AgMn2InTe4 [I-42m] (-0.75% biaxial strain in the (001) plane) was studied in PBEsol (remark: without LO-TO splitting), where its highest phonon wavenumber at q = 0 (without LO–TO splitting) equals 202 1/cm.

hafnium(IV) nitride [No. 12] (-1.5% equibiaxial strain in (001)) was studied in HSE12s, where its calculated E$_g$^dir equals 1.936 eV. Measurements on unstrained Hf3N4 (I-43d) find a band gap of 1.8 eV (at an unstated temperature, by x-ray absorption and emission).

Within PET-MAD-S 1.6 (machine-learned potential), the scandium titanium nitride ScTiN$_2$ [No. 166] is found to have an incompressibility of 232 GPa.

Within PBEsol, chalcopyrite magnesium silicon arsenide (+3% (001) biaxial strain, out-of-plane dimension fixed) (remark: without LO-TO splitting) is found to have a highest phonon wavenumber at q = 0 (without LO–TO splitting) of 366 1/cm.

GaInSSe [No. 186] (+0.75% shear, axes [1$\bar{1}$00] and [0001]) was studied in HSE06+D3, where its calculated E$_g$^dir equals 1.654 eV, its strain energy E$_s$ equals -0.480 meV/atom and its shearing stress equals 0.022 GPa.

Ga7AlS8 [P3m1] (+1% uniaxial strain along [11-20]) was studied in r2SCAN+D3(BJ), where its average transverse strain equals -0.228 %.

Within PBEsol, the Mg-Sr compound Mg$_2$Sr [No. 227] is found to have a cell volume per atom of 30.5 A^3/atom. In experiments on Mg2Sr (P63/mmc), the volume is 31.40 Å³/atom (diffraction).

Within PBEsol, tetragonal zircon bismuth vanadate [No. 141] (+0.75% equibiaxial strain in (001)) is found to have a strain energy E$_s$ of 0.907 meV/atom and a mean in-plane stress σ$_∥$ (positive = tensile) of 1.333 GPa.